DFT results

| Crystal | Symmetry | System | measured | Theory | Remark | Volume [Å³/atom] |
|---|---|---|---|---|---|---|
| AlBr$_6$Sr | Fm$\bar{3}$m | - | - | LDA | - | 38.6 |
| CuLa$_3$O$_6$ | P2/m | - | - | vdW-DF2 | - | 16.1 |
| HfRh$_3$Ta$_2$Zn$_6$ | Cmm2 | - | - | PET-OMat-S (machine-learned potential) | - | 15.6 |
| Ni2GeS4 | Fd-3m | -1.5% biaxial strain in the (001) plane | - | PBEsol | - | 16.2 |
| Al4As3N | Pm-3m | - | - | GFN1-xTB (tight binding) | - | 15.2 |
| ordered BaIn$_{2.5}$Al$_{1.5}$ | P$\bar{4}$m2 | - | - | PBEsol | - | 26.6 |
| Co$_4$Mo$_3$ | I4/mmm | - | - | r2SCAN | - | 12.5 |
| OSc$_3$Sn | Pm$\bar{3}$m | - | - | HSE06 | - | 17.4 |
| C$_2$NTi$_3$ | Immm | - | - | PET-OMat-S (machine-learned potential) | - | 10.0 |
| MoPO5 | C2/c | at 4 GPa | MoPO5 (Cc) at ambient pressure: volume = 12.23 Å³/atom (300 K, diffraction) | r2SCAN | - | 11.6 |
| F$_6$MoNa$_2$ | P$\bar{3}$1m | - | - | PBEsol | - | 13.6 |
| La$_2$MoO$_6$ | I$\bar{4}$2m | - | volume = 14.85 Å³/atom (diffraction) | WC | - | 16.3 |
| BeHgSe$_5$Zn$_3$ | C2 | Imm2 site ordering, fraction of unlike pairs = 40% | - | PBEsol | doubtful: it relaxed to a cell whose proportions differ from the given one's by over 8% | 22.4 |
| ErIrSi3 | I4mm | +1.6% uniaxial strain along [001] | - | SevenNet-l3i5 (machine-learned potential) | - | 17.2 |
| Pd$_5$TeW | P4/mmm | - | - | PBEsol | - | 16.9 |
| Cd$_2$Pb$_4$SeTe$_5$ | C2/m | -2% (001) biaxial strain | - | SevenNet-l3i5 (machine-learned potential) | - | 31.7 |
| AlGe$_3$Ni$_4$Y$_2$ | P$\bar{4}$m2 | -1.5% [100] uniaxial strain | - | SevenNet-0 (machine-learned potential) | - | 15.9 |
| C$_3$Ti$_2$V$_2$ | C2/m | - | - | PBEsol | - | 10.6 |
| Br$_2$Cl$_2$CsLu | R3m | - | - | PBEsol | - | 32.4 |
| AlCu$_3$Mn$_2$ | P4mm | - | - | PBEsol | - | 12.3 |
| BFe | Pnma | parallel magnetic moments | BFe (Pnma): volume = 8.23 Å³/atom (300 K, diffraction) | PBEsol | - | 7.7 |
| Mn$_3$Nb$_2$Ti | P4/mmm | +3.6% [001] uniaxial strain | - | r2SCAN | - | 14.2 |
| HMgPRa | P3m1 | - | - | PBEsol | - | 21.9 |
| AsNaO6Sc2 | No. 146 | - | - | HSE06 | - | 11.3 |
| C$_4$Cr$_2$MoTa | Pmm2 | -0.75% [010] uniaxial strain | - | PBEsol | - | 9.4 |
| Ni$_7$Sn | P$\bar{6}$m2 | -3.6% (0001) biaxial strain | - | SevenNet-0 (machine-learned potential) | - | 11.3 |
| HfZr2Ni4Ge4 | Immm | -1% uniaxial strain along [100] | - | PET-OMat-S (machine-learned potential) | - | 15.1 |
| FMg$_6$NSi$_2$ | Fm$\bar{3}$m | -0.8% (111) biaxial strain | - | r2SCAN | - | 15.3 |
| Y3ScAl4O12 | Pm | - | - | MACE-MPA-0 (machine-learned potential) | - | 10.3 |
| Ga$_7$N$_2$P$_5$ | I$\bar{4}$m2 | - | - | SG4 | - | 17.2 |
| Hf$_4$MoTi | Amm2 | at a pressure of 4 GPa | - | PET-MAD-S 1.6 (machine-learned potential) | - | 19.6 |
| Al$_5$AsGaN$_5$ | P1 | -2.4% (001) biaxial strain | - | r2SCAN | - | 11.8 |